Simulation summary

formula & space group & system & observed & method & remark & result \\
\hline
YAuCuSi2 & I-4m2 & - & - & r2SCAN meta-GGA & - & lattice parameter along the a axis 4.074 angstrom; lattice parameter c 10.22 angstrom; calculated density 7.945 g/cm³; average nearest-neighbor distance ⟨d_NN⟩ 2.533 angstrom \\
AuAl & P4/nmm, #129 & - & AuAl (distorted MnP (B31) type, P21/m): density 11 g/cm³ (X-ray density, Guinier X-ray diffraction) & r2SCAN meta-GGA & - & lattice parameter along the a axis 3.565 angstrom; lattice parameter c 5.265 angstrom; calculated density 11.11 g/cm³; average nearest-neighbor distance ⟨d_NN⟩ 2.571 angstrom; average bond length from Au to its 6 closest atoms 2.661 angstrom \\
ZrAuGa2 & P4/mmm, #123 & - & - & r2SCAN meta-GGA & - & lattice parameter along the a axis 4.198 angstrom; lattice parameter c 3.962 angstrom; calculated density 10.17 g/cm³; average nearest-neighbor distance ⟨d_NN⟩ 2.886 angstrom \\
Ba2SrO3 & Cmcm & at 4.5 GPa & - & r2SCAN meta-GGA & - & lattice parameter along the a axis 11.02 angstrom; b lattice parameter 6.273 angstrom; lattice parameter c 6.369 angstrom; calculated density 6.190 g/cm³; average nearest-neighbor distance ⟨d_NN⟩ 2.587 angstrom; shortest O–X distance (X in the first shell) 2.540 angstrom \\
Fr2TiCl6 & Fm-3m, #225 & - & - & r2SCAN meta-GGA & - & lattice parameter along the a axis 10.52 angstrom; calculated density 4.035 g/cm³; average nearest-neighbor distance ⟨d_NN⟩ 2.662 angstrom; average bond length from Fr to its 12 closest atoms 3.728 angstrom \\
rutile MoO2 & P42/mnm & - & a = 4.847, c = 2.814 Å (diffraction) & r2SCAN meta-GGA & doubtful: the cells may be in different spin or electronic states, so their differences needn't come from the stated change & lattice parameter along the a axis 4.634 angstrom; lattice parameter c 3.189 angstrom \\
YCuOSe & P4/nmm, #129 & - & a = 3.879, c = 8.731 Å (tetragonal layered LaCuOS-type, powder XRD) & GGA-PBEsol & - & lattice parameter along the a axis 3.844 angstrom; lattice parameter c 8.586 angstrom; calculated density 6.479 g/cm³; average nearest-neighbor distance ⟨d_NN⟩ 2.352 angstrom \\
2H-stannic sulfide & - & - & a = 3.64, c = 5.87 Å (trigonal), density 4.5 g/cm³ (berndtite, synthetic) & r2SCAN+D3(BJ) & - & lattice parameter along the a axis 3.658 angstrom; lattice parameter c 5.945 angstrom; calculated density 4.406 g/cm³; average nearest-neighbor distance ⟨d_NN⟩ 2.569 angstrom; shortest Sn–X distance (X in the first shell) 2.569 angstrom; longest Sn–neighbour distance in the first coordination sphere 2.569 angstrom \\
Ca2RhNiZn & Imm2, #44 & P = 6 GPa & - & r2SCAN meta-GGA & - & lattice parameter along the a axis 4.043 angstrom; b lattice parameter 8.406 angstrom; lattice parameter c 5.330 angstrom; calculated density 5.631 g/cm³; average nearest-neighbor distance ⟨d_NN⟩ 2.607 angstrom; shortest Ca–X distance (X in the first shell) 2.847 angstrom \\
Tm2In & P6_3/mmc, #194 & P = 4 GPa & Tm2In (P63/mmc) at ambient pressure: a = 5.274, c = 6.621 Å (powder) & GGA-PBEsol & - & lattice parameter along the a axis 5.170 angstrom; lattice parameter c 6.528 angstrom; calculated density 9.950 g/cm³; average nearest-neighbor distance ⟨d_NN⟩ 3.078 angstrom; shortest In–X distance (X in the first shell) 2.985 angstrom; longest In–neighbour distance in the first coordination sphere 3.402 angstrom \\
YAgSn2S4 & P2/m, #10 & +2% uniaxial deformation along [001] & - & r2SCAN meta-GGA & - & lattice parameter along the a axis 6.789 angstrom; b lattice parameter 4.003 angstrom; lattice parameter c 7.253 angstrom; calculated density 5.022 g/cm³; average nearest-neighbor distance ⟨d_NN⟩ 2.811 angstrom; shortest Y–X distance (X in the first shell) 2.772 angstrom \\
Rh4ZnGe2 & P4/mmm, #123 & - & - & r2SCAN meta-GGA & - & lattice parameter along the a axis 4.143 angstrom; lattice parameter c 5.831 angstrom; calculated density 10.32 g/cm³; average nearest-neighbor distance ⟨d_NN⟩ 2.526 angstrom \\